DFT results

Calculations on tetragonal Mn$_3$CoFe$_6$Ni$_6$ (space group I4mm, no. 107) with r²SCAN yield a total magnetic moment per atom of 2.09 Bohr magnetons per atom.

Calculations on monoclinic YWN$_3$ (010) (space group C2/m, no. 12) (7.1 Å thick film) with HSE12s yield an electron affinity χ of 3.42 eV.

With HSE, we obtain for orthorhombic YPt$_2$Ge (space group Pnma, no. 62) (remark: doubtful: it includes the strain energy of another functional's geometry) a formation energy from the elements of -1.22 eV per atom.

With r²SCAN+rVV10, we obtain for trigonal NiCu$_2$Zn$_3$ (space group P-3m1, no. 164) a density of states within about 0.4 eV of the Fermi energy of 0.335 states/eV per atom.

Calculations on a vanadium atom occupying a silicon lattice site in cubic Sn$_6$SiO$_8$ (space group F-43m, no. 216) (substitution level 1/4) with r²SCAN (remark: doubtful: a missing or small moment may come from starting with too little spin, or none) yield a mean dopant–neighbour distance over the 4 closest atoms of 1.744 angstrom.

With GGA-PBEsol, we obtain for cubic ScHfIrCu (space group F-43m, no. 216) a compression modulus of 160 GPa.

With optB88-vdW, we obtain for Zn substituting for Ta in Ta2Si (space group I4/mcm) (1 in 16) a density of states within about 0.4 eV of the Fermi energy of 0.566 states/eV per atom.

With GGA-PBEsol, we obtain for monoclinic Pb$_3$S$_2$Te (010) (space group C2/c, no. 15) (13.0 Å thick film) an electron affinity χ of 3.96 eV.

Calculations on $\mathrm{Ta_{V}}$ (site 2 of 3) in monoclinic V$_5$Al (space group C2/m, no. 12) (substitution level 1/20) with HISS yield a density of states within about 0.4 eV of the Fermi energy of 0.538 states/eV per atom.

Calculations on $\mathrm{Br_{O}}$ in tetragonal MgAl$_2$O$_4$ (space group I4$_1$/amd, no. 141) (substitution level 1/16) with r²SCAN yield an a of 5.850 angstrom, a lattice constant c of 8.299 angstrom, a mean dopant–neighbour distance over the 4 closest atoms of 2.466 angstrom and a relative change in volume per atom of 7.745 %.

Calculations on tetragonal Hf$_3$Ru$_2$Pd (101) (space group P4/mmm, no. 123) (12.1 Å thick film) with r²SCAN+SOC (remark: doubtful: it includes the strain energy of another functional's geometry) yield an E$_{surf}$ of 2.40 J m-2.

With LDA, we obtain for trigonal MoCo$_3$Si$_5$ (space group P3m1, no. 156) a density of states within about 0.2 eV of the Fermi energy of 0.228 states/eV per atom.

With r²SCAN+rVV10, we obtain for trigonal TaCrGaC (11-20) (space group P-3m1, no. 164) (6.0 Å thick film) a total magnetic moment per atom of 0.53 Bohr magnetons per atom.

With GGA-PBEsol, we obtain for tetragonal Cs$_2$MgI$_4$ (space group I4/mmm, no. 139) a formation energy from the elements of -1.53 eV per atom.

With r²SCAN+SOC, we obtain for tetragonal Hf$_2$Au$_3$ (100) (space group P4/nmm, no. 129) (5.3 Å thick film) a density of states within about 0.2 eV of the Fermi energy of 0.696 states/eV per atom.

With PBEsol+DMFT, we obtain for Mn6Fe5Ge (space group Cmmm) a largest long-lived d-shell local moment in the paramagnetic state of 1.819 μ_B and a maximum equal-time d-shell moment of 2.562 μ_B.

Calculations on tetragonal Mo$_{10}$B$_4$AsP (space group I422, no. 97) with WC yield a density of states within about 0.4 eV of the Fermi energy of 0.683 states/eV per atom.

With r²SCAN, we obtain for tetragonal Hf$_2$Ge (space group I4/mcm, no. 140) a formation energy from the elements of -0.72 eV per atom.

With HSE12s, we obtain for $\mathrm{V_{As}}^{×}$ (site 2 of 6) in orthorhombic In$_2$Ga$_5$As$_6$Sb (space group Imm2, no. 44) (supercell of 28 atoms) (remark: doubtful: the moment doesn't fit the electron count, so bands are partly filled on this k-mesh) a calculated occupied-unoccupied gap of 0.000 eV, a net μ$_{spin}$ per cell of 0.750 μ_B and a largest local spin magnetic moment μ$_{spin}$ of 0.105 μ_B.

With optB88-vdW, we obtain for $\mathrm{Hg_{In}}$ in monoclinic InAt$_3$ (space group C2/m, no. 12) (substitution level 1/8) (remark: doubtful: it includes the strain energy of another functional's geometry) an energy of substitution of 1.55 eV.

With GGA-PBEsol, we obtain for orthorhombic HfZr$_2$Ni$_4$Ge$_2$Si$_2$ (space group Immm, no. 71) an atomic volume of 14.2 Å3/atom.

Calculations on orthorhombic Cs$_2$Te$_3$ (110) (space group Cmc2$_1$, no. 36) (13.7 Å thick film) with HSE06@PBE yield a calculated band gap E$_g$ of 1.46 eV.

With BLYP, we obtain for a film with its surfaces parallel to the (010) planes of La$_2$C$_2$O (thickness ≈ 9 Å, indices referred to the ordered cell, B substituted for the outermost C) a calculated band gap E$_g$ of 0.00 eV.

Calculations on hexagonal Nb$_4$GeC$_2$Sb (11-20) (space group P-6m2, no. 187) (6.5 Å thick film) with GGA-PBEsol yield a calculated band gap E$_g$ of 0.00 eV.

Calculations on Cu substituting for Mg (site 2 of 2) in Mg2Cd4SeTe5 (space group Pmm2) (1 in 4) with HSE yield a calculated max. energy gap near E$_F$ of 1.555 eV and a calculated occupied-unoccupied gap of 0.000 eV.

With rVV10, we obtain for monoclinic NbW$_3$S$_8$ (space group Pm, no. 6) a lowest zone-center optical phonon frequency (negative if imaginary) of 76.87 1/cm.

With r²SCAN, we obtain for trigonal KLiHgF$_6$ (space group P312, no. 149) an atomic volume of 16.1 Å3/atom.

With r²SCAN, we obtain for $\mathrm{Mn_{Ti}}$ in cubic Ti$_3$Sn (space group Pm-3m, no. 221) (substitution level 1/24) (remark: doubtful: the cells may be in different spin or electronic states, so their differences needn't come from the stated change) a density of states within about 0.4 eV of the Fermi energy of 1.011 states/eV per atom, a near-E$_F$ spin polarization of 0.18 % and a net μ$_{spin}$ per cell of 2.216 μ_B.

Calculations on trigonal Li$_3$TbBi$_2$ (space group P-3m1, no. 164) with r²SCAN yield an atomic volume of 22.9 Å3/atom. As measured, Li3TbBi2 (P-3m1) has a volume of 22.48 Å³/atom (200 K, diffraction).

Calculations on the (10-10) surface of GdOs2 (space group P63/mmc) (9.1 Å film) with GGA-PBEsol yield a ⟨d$_{NN}$⟩ of 2.666 angstrom, a vertical distance between the film's topmost and bottommost nuclei of 7.867 angstrom and a shortest nearest-neighbor distance of 2.449 angstrom.

With EV93, we obtain for tetragonal Sr$_3$TiRuO$_7$ (space group I4mm, no. 107) (remark: doubtful) a near-E$_F$ spin polarization of -1.20 %.

Calculations on rhombohedral Tl$_2$MnSnCl$_6$ (10-10) (space group R-3, no. 148) (8.6 Å thick film) with GGA-PBEsol (remark: not the ground state) yield a ⟨d$_{NN}$⟩ of 2.537 angstrom, a vertical distance between the film's topmost and bottommost nuclei of 8.355 angstrom and a shortest nearest-neighbor distance of 2.291 angstrom.